Calculated properties

Crystal  Symmetry  System  Functional  Remark  Result  experiment
Cd2SeTe  P3m1  +3% biaxial strain in the (0001) plane  HSE06  -  calculated smallest valence-to-conduction band gap at the same k-point 0.882 eV  -
BaAg2GeS4  I-42m  +3% biaxial strain in the (001) plane  PBE  doubtful: the gap is so narrow that the bands may be inverted  m_h* (harmonic average over directions) 0.520 m_e  -
NbHfO4  P2_1/c  -  PBE  -  shortest Nb–X distance (X any atom) 2.047 Å  -
Ga2PBi  R3m  under uniaxial strain of -2% in the [0001] direction  PBE  -  average DOS within approximately ±0.2 eV of the Fermi level 0.151 states/eV per atom; average v_F 4.114 10⁵ m/s; elastic strain energy 2.898 meV per atom; axial stress under uniaxial loading (tensile positive) -1.690 GPa  -
ordered GaP0.5As0.5  P3m1  -  GFN1-xTB (tight binding)  -  atomic volume 23.2 Å^3/atom  -
cuprite Cu2O  -  (110) plane strained biaxially by +1.2%  r²SCAN  -  effective mass of electrons 0.93 m_e  unstrained Cu2O (cuprite, Pn-3m): electron mass 0.99 m_e
K2GaBO4  F-43m  at 2.5 GPa  PET-OMAD-S (machine-learned potential)  -  lowest zone-center optical phonon frequency (negative if imaginary) -218.4 1/cm  -
Ti2CO2  I-4m2  -  PBE+D3(BJ)  without LO-TO splitting  maximum zone-center phonon frequency (no LO-TO splitting) 723 1/cm  -
Al2Cd  I4/mmm  -  PET-OMAD-S (machine-learned potential)  -  E_form 0.09 eV atom⁻¹  -
Pd5B  I4/mmm  under uniaxial strain of -1.2% in the [110] direction  PBE  -  average DOS within approximately ±0.2 eV of the Fermi level 0.733 states/eV per atom; elastic strain energy 1.195 meV per atom; axial stress under uniaxial loading (tensile positive) -2.034 GPa  -
Ta2LiCsO6  Amm2  -  PBE  -  effective mass of electrons 0.61 m_e  -
AlZr2Ti  R-3m  under uniaxial strain of +0.8% in the [11-20] direction  SevenNet-0 (machine-learned potential)  -  elastic strain energy -0.027 meV per atom; axial stress under uniaxial loading (tensile positive) -0.054 GPa  -
ScGaIn2O6  R3  -  PBE  -  calculated smallest valence-to-conduction band gap at the same k-point 2.565 eV  -
TiSnPb2O6  P4/mmm  under an applied pressure of 2 GPa  PBE  -  m_h* (harmonic average over directions) 0.462 m_e  -
γ′-Fe4C  Pm-3m  -  AM05  -  average DOS within approximately ±0.2 eV of the Fermi level 1.027 states/eV per atom; degree of spin polarisation around E_F -75.21 %; largest local magnetic moment (spin contribution) 3.036 μ_B  -
antiperovskite RhFe3N  -  (001) plane strained biaxially by -0.5%  HSEsol  -  calculated band gap 0.00 eV  -
ordered Sn0.25Si0.75O2  Immm  (010) plane strained biaxially by -3%  PBEsol  without LO-TO splitting  maximum zone-center phonon frequency (no LO-TO splitting) 1014 1/cm  -
Tl8C4Te2SeS  R3m  (11-20) plane strained biaxially by +2%  HSE06  doubtful: it includes the strain energy of another functional's geometry  elastic strain energy -19.68 meV per atom  -
Ru3Mo2  P-3m1  -  rSCAN  -  average DOS within approximately ±0.2 eV of the Fermi level 0.938 states/eV per atom  -
D023 InPd3  -  initial symmetry I4/mmm, configuration 1  revPBE  -  E_form -0.45 eV atom⁻¹  -
H2O  Cmc21  -  HSE06@PBE  -  calculated smallest valence-to-conduction band gap at the same k-point 7.561 eV  H2O (ice, P63/mmc): optical gap 7.4 eV (ultraviolet absorption edge)
BiLiO3  R-3  -  SevenNet-l3i5 (machine-learned potential)  -  bulk elastic modulus 63 GPa  -
CdZnSe2  P3m1  -  PBEsol  -  lattice constant a 4.126 Å; c-axis lattice parameter 6.838 Å; ρ 5.530 g cm⁻³; average distance from each atom to its closest neighbor 2.492 Å  -
HfTiN2  P4/mmm  -  r²SCAN  without LO-TO splitting  maximum zone-center phonon frequency (no LO-TO splitting) 566 1/cm  -
half-Heusler BiCoHf  -  -  MACE-MPA-0 (machine-learned potential)  -  lowest zone-center optical phonon frequency (negative if imaginary) 138.4 1/cm  -
Zn4SnSiO8  I-4  on the lattice of Zn4GeSiO8  LDA  -  calculated band gap 1.85 eV  -
Hf3ZrO8  C2/m  -  GW (G0W0@PBE)  -  calculated smallest valence-to-conduction band gap at the same k-point 5.524 eV  -
NbHfN2  P-6m2  -  SevenNet-0 (machine-learned potential)  without LO-TO splitting  maximum zone-center phonon frequency (no LO-TO splitting) 604 1/cm  -
Ni2CoFe  I-4m2  -  PBE  -  ω_p ∥ c 5.826 eV; mean ρ_0 × λ over crystal directions 7.314 10⁻¹⁶ Ω m²; ρλ figure of merit for basal-plane transport 7.582 10⁻¹⁶ Ω m²; ρλ along the c-axis 6.832 10⁻¹⁶ Ω m²  -
PtHfSi  F-43m  -  HSE06  -  calculated smallest valence-to-conduction band gap at the same k-point 2.997 eV  -
Ru2IrTiSi4  Pm  -  LDA  -  average DOS within approximately ±0.2 eV of the Fermi level 0.421 states/eV per atom  -
antifluorite Li2Te  -  -  PBEsol  -  effective mass of electrons 0.34 m_e  -